HSE06 gives silicon diselenide (SiSe2) [C2/c] a calculated E_g^dir of 1.780 eV.

r2SCAN+D3(BJ) gives rhombohedral antimony telluride a calculated E_g^dir of 0.287 eV.

HSE03 predicts that HfZr2S3Se3 [Cm] (-0.8% biaxial strain parallel to (001)) has a calculated E_g^dir of 1.336 eV.

HSEsol predicts that KHSeO3 [P-1] has a calculated E_g^dir of 5.864 eV.

HSEsol gives HgZn3S3Te [P3m1] a calculated E_g^dir of 0.638 eV.

SCAN+rVV10 gives SO3 [P-421c] (at 2 GPa) a calculated E_g^dir of 6.136 eV.

HLE17 gives perovskite YGaO3 [Pnma] a calculated E_g^dir of 4.536 eV.

evGW0@r2SCAN gives Cs6H4ClF [C2/m] a calculated E_g^dir of 5.537 eV.

PBEsol gives Sc2Ti2O7 [Fd-3m] a calculated E_g^dir of 2.271 eV.

TM predicts that carbon disulfide (CS2) [P4_2/mnm] (0.5 GPa) has a calculated E_g^dir of 2.841 eV.

r2SCAN+rVV10 predicts that SnTeS4 [P-1] (-0.5% biaxial strain parallel to (100)) has a calculated E_g^dir of 1.065 eV.

HSE06 predicts that Al2BAs3 [Imm2] (+2.25% shear strain between [001] and [100]) has a calculated E_g^dir of 1.748 eV.

As measured, unstrained In2S3 (β, I41/amd) has a smallest direct gap of 2.0 eV (300 K, optical). HSE06 gives corundum-type indium sulfide (under uniaxial strain of +1% in the [11-20] direction) a calculated E_g^dir of 1.668 eV, an E(ε) − E(0) of 0.549 meV per atom and a σ_uniaxial (tensile > 0) of 0.826 GPa.

SCAN gives Ga2Si4O11 [P-1] (lattice fixed to that of Al2Si4O11) a calculated E_g^dir of 4.409 eV.

LDA predicts that Ca2Au2STeF2 [P4mm] (remark: doubtful: the gap is so narrow that the bands may be crossed or inverted) has a calculated E_g^dir of 0.234 eV.

r2SCAN+D3(BJ) predicts that C2H12Ga2N2 [P2_1/c] (2 GPa) has a calculated E_g^dir of 5.117 eV.

evGW0@r2SCAN gives Bi3GaS3Te3 [Pm] (biaxially strained by +2.4% in the (001) plane, cell otherwise fixed) a calculated E_g^dir of 1.409 eV and a 50th-percentile optical transition energy of 3.693 eV.

rVV10 predicts that C10H24P2O4 [C2/m] (+1% uniaxial strain along [001]) has a calculated E_g^dir of 3.216 eV.

HSE06 predicts that a two-dimensional structure of Hf3TiSe8 has a calculated E_g^dir of 0.926 eV.

HSE06 gives Cs2BaGe2Te4 [C2/m] (lattice fixed to that of Cs2BaSn2Te4) a calculated E_g^dir of 1.143 eV.

r2SCAN gives GaAl4PAs4 [Imm2] a calculated E_g^dir of 1.765 eV.

M06-2X gives GeIn2Te4 [I-4] a calculated E_g^dir of 3.702 eV.

HSE06@PBE predicts that indium disilicate (In2Si2O7) [C2/m] (under uniaxial strain of +1% in the [001] direction) has a calculated E_g^dir of 4.692 eV.

In the lab, LaAlO3 (R-3c) shows a band gap of 5.6 eV (single crystal, optical measurement). SCAN predicts that cubic lanthanum aluminate has a calculated E_g^dir of 4.121 eV.